Task: estimate the HSE result for monoclinic ordered In<sub>0.5</sub>Ga<sub>0.5</sub>P<sub>0.5</sub>Sb<sub>0.5</sub> (P2<sub>1</sub>/m).
Answer: near-Fermi-level density of states (DOS, window half-width ≈ 0.2 eV) 0.258 states/eV per atom

Q: What does GGA-PBEsol give for rhombohedral RbAuICl (R3m)?
A: The V/N is 49.2 Å3/atom.

Task: estimate the HSE result for Ti3IrGa5 (P-62m).
Answer: formation energy from the elements -0.55 eV per atom

Q: What does GGA-PBEsol give for tetragonal Sc<sub>3</sub>ZrSb<sub>2</sub> (P-4m2)?
A: The near-Fermi-level density of states (DOS, window half-width ≈ 0.2 eV) is 0.864 states/eV per atom, the Voigt–Reuss–Hill shear modulus is 40.92 GPa, the Young's modulus E in the Hill approximation is 105.9 GPa, the elastic stiffness coefficient c<sub>11</sub> is 119.9 GPa, the elastic stiffness coefficient c<sub>12</sub> is 64.75 GPa and the elastic stiffness coefficient c<sub>13</sub> is 58.36 GPa.

Q: What does r²SCAN+D3(BJ) give for monoclinic ZrSnTe<sub>4</sub> (P2/m) (remark: doubtful)?
A: The near-Fermi-level density of states (DOS, window half-width ≈ 0.2 eV) is 0.339 states/eV per atom.

Task: estimate the r²SCAN result for Ta6C5 (C2/m) (+2% biaxial strain in the (001) plane) (remark: without LO-TO splitting).
Answer: highest-frequency Γ mode without LO–TO splitting 719 cm-1

Q: What does r²SCAN+rVV10 give for Pt2CuAl (Pmmm)?
A: The near-Fermi-level density of states (DOS, window half-width ≈ 0.2 eV) is 0.224 states/eV per atom and the avg. Fermi velocity v<sub>F</sub> is 8.888 10⁵ m/s.

Task: estimate the GGA-PBEsol result for monoclinic YSAt (P2<sub>1</sub>/m) (at the lattice parameters of BiSAt).
Answer: calculated minimum direct energy gap 2.783 eV

Q: What does MACE-MPA-0 (machine-learned potential) give for Tl2BaSn2Te4 (C2/m) (-3% uniaxial strain along [010])?
A: The total energy per atom referenced to zero strain is 3.100 meV per atom and the uniaxial stress (tension positive) is -0.891 GPa.

Task: estimate the r²SCAN result for TaMoRu3Ir3 (P-6m2).
Answer: resistivity ρ at 300 K 17.5 micro-ohm cm

Q: What does r²SCAN give for hexagonal TiRhAl<sub>2</sub> (P-6m2) (at the lattice parameters of TiAgAl<sub>2</sub>) (remark: without LO-TO splitting)?
A: The highest-frequency Γ mode without LO–TO splitting is 285 cm-1.

Task: estimate the GGA-PBEsol result for hexagonal WCoGe (P6<sub>3</sub>mc).
Answer: resistivity–mean free path product in the basal plane 13.19 10⁻¹⁶ Ω m², c-axis resistivity scaling figure of merit (ρ<sub>0λ</sub>) 9.670 10⁻¹⁶ Ω m², Poisson's ratio (Voigt–Reuss–Hill average) 0.330, polycrystalline longitudinal sound velocity 5.043 km/s, aggregate shear-wave velocity V<sub>S</sub> 2.540 km/s and Debye temperature from elastic wave velocities 358.1 K

Task: estimate the PET-OMat-S (machine-learned potential) result for tetragonal NbV<sub>3</sub>Au<sub>4</sub> (I4/mmm).
Answer: K<sub>0</sub> 146 GPa

Q: What does r²SCAN give for triclinic In<sub>2</sub>Ga<sub>4</sub>As<sub>3</sub>NSb<sub>2</sub> (P1)?
A: The mean interatomic distance between nitrogen and its 4 nearest neighbouring atoms is 2.122 angstrom.

Task: estimate the MS0 result for monoclinic Ba<sub>6</sub>Te<sub>2</sub>S<sub>3</sub>Se (C2) (remark: doubtful).
Answer: electron effective mass 0.44 m_e

Task: estimate the AM05 result for cubic MgHfIr<sub>2</sub> (Fm-3m) (remark: without LO-TO splitting).
Answer: highest-frequency Γ mode without LO–TO splitting 319 cm-1

Q: What does GGA-PBEsol give for orthorhombic Rb<sub>2</sub>AuAs (Cmcm)?
A: The calculated band-gap energy is 0.90 eV.

Task: estimate the SCAN+rVV10 result for trigonal ZrGeC<sub>2</sub> (P3m1).
Answer: formation energy from the elements 0.16 eV per atom

Q: What does HSE give for half-Heusler TaFeSb (F-43m) (+2.4% biaxial strain parallel to (111))?
A: The calculated band-gap energy is 1.53 eV.
As measured, unstrained TaFeSb (F-43m) has a band gap of 0.53 eV (room-temperature FTIR reflectance).

Task: estimate the PET-OMat-S (machine-learned potential) result for tetragonal ordered Mg<sub>0.5</sub>Zn<sub>0.5</sub>O (P-4m2).
Answer: mean phonon thermal conductivity κ<sub>ph</sub> at a temperature of 300 K 29.75 W/m·K, lattice contribution to the thermal conductivity normal to the c axis at 300 K 34.21 W/m·K, lattice contribution to the c-axis thermal conductivity at 300 K 20.81 W/m·K and directionally averaged lattice thermal conductivity at 300 K without isotope scattering 31.76 W/m·K

Task: estimate the LDA result for tetragonal TaTiN (P4/nmm).
Answer: near-Fermi-level density of states (DOS, window half-width ≈ 0.2 eV) 0.901 states/eV per atom

Q: What does MACE-MPA-0 (machine-learned potential) give for SnHfO3 (R-3c)?
A: The relative total energy (R3m phase taken as zero) is 61.15 meV per atom.

Q: What does GGA-PBEsol give for monoclinic Ba<sub>2</sub>HgBiSb (P2<sub>1</sub>/m)?
A: The near-Fermi-level density of states (DOS, window half-width ≈ 0.4 eV) is 0.293 states/eV per atom, the Voigt–Reuss–Hill shear modulus is 14.02 GPa, the Young's modulus E in the Hill approximation is 36.59 GPa, the frequency of the highest optical mode at Γ in the computed cell is 115.2 cm-1, the Poisson's ratio (Voigt–Reuss–Hill average) is 0.305 and the polycrystalline longitudinal sound velocity is 2.640 km/s.

Task: estimate the GGA-PBEsol result for rhombohedral SrCaBiI (R3m).
Answer: lowest optical phonon frequency at Γ (imaginary shown as negative) 47.92 cm-1

Task: estimate the PET-OMat-S (machine-learned potential) result for tetragonal HfAuAg (I4mm).
Answer: lowest optical phonon frequency at Γ (imaginary shown as negative) 99.76 cm-1

Task: estimate the MS2 result for tetragonal Ni<sub>5</sub>Cd (P4/mmm).
Answer: near-Fermi-level density of states (DOS, window half-width ≈ 0.2 eV) 0.808 states/eV per atom, spin polarization P close to the Fermi level -57.87 % and max. atomic spin moment m<sub>s</sub> 0.788 Bohr magnetons

Task: estimate the r²SCAN result for Sc3LiAl2 (P4/mmm).
Answer: mass density 2.714 g/cc, average nearest-neighbour interatomic distance 2.930 angstrom, unit-cell parameter a 3.333 angstrom, unit cell dimension c 10.78 angstrom and average nearest-neighbor distance at the 8-coordinate Li site 3.061 angstrom

Q: What does HSE give for Li2Sc2STe3 (C2)?
A: The calculated minimum direct energy gap is 2.815 eV.

Task: estimate the BLYP result for tetragonal MgW<sub>2</sub>Si<sub>2</sub> (P4/mbm).
Answer: V/N 15.4 Å3/atom

Task: estimate the r²SCAN+SOC result for Ca4La4IrRu (I4/mmm) (-1% biaxial strain in the (001) plane).
Answer: near-Fermi-level density of states (DOS, window half-width ≈ 0.2 eV) 0.838 states/eV per atom

Task: estimate the optB86b-vdW result for trigonal Rh<sub>2</sub>In<sub>2</sub>Sn (P-3m1).
Answer: V/N 19.2 Å3/atom

Q: What does LDA give for trigonal ordered Ga<sub>1.5</sub>Al<sub>0.5</sub>AsBi (P3m1) (at the lattice parameters of Ga<sub>3</sub>AlAs<sub>2</sub>Sb<sub>2</sub>)?
A: The calculated band-gap energy is 0.00 eV.